| compound | space group | case | method | remark | result | expt. |
|---|---|---|---|---|---|---|
| orthorhombic MgLuNO | Pmma, No. 51 | - | DD-RSH-CAM | - | computed direct band gap 3.284 eV | - |
| B5N3PAs | Imm2 | at 8 GPa | PBEsol | doubtful: the gap is so narrow that the bands may be crossed or inverted | computed direct band gap 0.089 eV | - |
| trigonal CsInW2O8 | P-3m1, No. 164 | - | evGW0@r²SCAN | - | computed direct band gap 7.166 eV | - |
| Rb2AuCl | Cmcm | - | r2SCAN | - | computed direct band gap 0.705 eV | - |
| AgSc3As2Se2 | P-4m2 | on the lattice of AgAl3As2Se2 | HSE06 | - | computed direct band gap 1.648 eV | - |
| rhombohedral Sn3MgSe2Te2 | R3m, No. 160 | in the unit cell of Pb3MgSe2Te2 | HSE06 | - | computed direct band gap 0.452 eV | - |
| RbVBr6 | C2/m | - | DD-r²SCANH | - | computed direct band gap 1.348 eV | - |
| trigonal MgZn3Se3Te | P3m1, No. 156 | - | HSE06 | - | computed direct band gap 1.514 eV | - |
| trigonal Sr3As2 | P-3m1, No. 164 | - | PBEsol+D3 | - | computed direct band gap 0.788 eV | - |
| orthorhombic MgZn3SeTe3 | Pmm2, No. 25 | - | HSE06 | - | computed direct band gap 2.266 eV | - |
| Hf3PbO8 | Immm | -3% biaxial strain in the (001) plane, other dimensions held | PBEsol | - | computed direct band gap 1.941 eV | - |
| orthorhombic SnTe | Cmc21, No. 36 | - | HSE06 | - | computed direct band gap 1.081 eV | SnTe (NaCl type, Fm-3m): band gap 0.18 eV (300 K) |
| orthorhombic InGa5PAs5 | Pmm2, No. 25 | - | HSE06 | - | computed direct band gap 1.232 eV | - |
| orthorhombic KLi2F3 | Immm, No. 71 | (010)-plane biaxial strain: -0.8% | evGW0@PBEsol | - | computed direct band gap 11.76 eV | - |
| trigonal In2PAs | P3m1, No. 156 | - | PBEsol | doubtful: the gap is so narrow that the bands may be crossed or inverted | computed direct band gap 0.069 eV | - |
| InSb3SeTe5 | R3m | - | rev-vdW-DF2 | doubtful: the gap is so narrow that the bands may be crossed or inverted | computed direct band gap 0.202 eV | - |
| La2HfZrN2O4 | C2 | - | r2SCAN | - | computed direct band gap 2.961 eV | - |
| Cd2Zn3S2Se3 | R3m | - | r²SCAN+D4 | - | computed direct band gap 1.262 eV | - |
| Sc2YGaN4 | R3m | - | r²SCAN+D3(BJ) | - | computed direct band gap 1.832 eV | - |
| monoclinic Au2CdSiS3Te | Cm, No. 8 | - | rev-vdW-DF2 | - | computed direct band gap 0.525 eV | - |
| open-framework Si (Si24) | Cmcm | -1% biaxial strain in the (010) plane | HSE06 | - | computed direct band gap 1.092 eV; E(ε) − E(0) 2.534 meV per atom; mean biaxial stress (tension positive) -1.901 GPa | unstrained Si (Cmcm): smallest direct gap 1.51 eV (single crystal, optical absorption) |
| coesite (SiO2) | C2/c, No. 15 | (010)-plane biaxial strain: +0.5% | HSE06 | - | computed direct band gap 7.778 eV | unstrained SiO2 (P42/mnm): optical gap 8.75 eV (single crystal, 290 K, optical absorption threshold) |
| trigonal LiInS2 | P3m1, No. 156 | - | r2SCAN | - | computed direct band gap 3.006 eV | LiInS2 (Pna21): band gap 3.57 eV (298 K) |
| AgCuIn2Se4 | I-42m | - | HSEsol | - | computed direct band gap 0.505 eV | AgCuIn2Se4 (alloy, I-42d): band gap 1.14 eV (film, optical absorption) |
| orthorhombic Cu2CdHfS2Se2 | Fmm2, No. 42 | - | PBEsol | - | computed direct band gap 1.163 eV | - |
| orthorhombic YSc2InN4 | Pmm2, No. 25 | (010)-plane biaxial strain: -1% | HSE06 | - | computed direct band gap 1.839 eV | - |
| wurtzite CdO | P63mc | started as wurtzite | HSE12s | - | computed direct band gap 1.403 eV | CdO (rock salt, Fm-3m): smallest direct gap 2.3 eV |
| tetragonal GeS2 | I-42d, No. 122 | (001)-plane biaxial strain: -1.5% | HSE06 | - | computed direct band gap 3.871 eV; E(ε) − E(0) 0.671 meV per atom; mean biaxial stress (tension positive) -0.286 GPa | - |
| ZrCuSiAs-type LaZnAsO | - | - | HSE06 | - | computed direct band gap 1.348 eV | band gap 1.5 eV (tetragonal ZrCuSiAs-type, quoted from earlier work) |
| orthorhombic KTiF5 | Immm, No. 71 | in the unit cell of KZrF5 | SG4 | - | computed direct band gap 4.231 eV | - |
| CdZn2S3 | Cc | at 2 GPa | PBEsol+D3 | - | computed direct band gap 1.620 eV | - |
| La4Y2O9 | P-3m1 | - | DD-RSH-CAM | - | computed direct band gap 6.595 eV | - |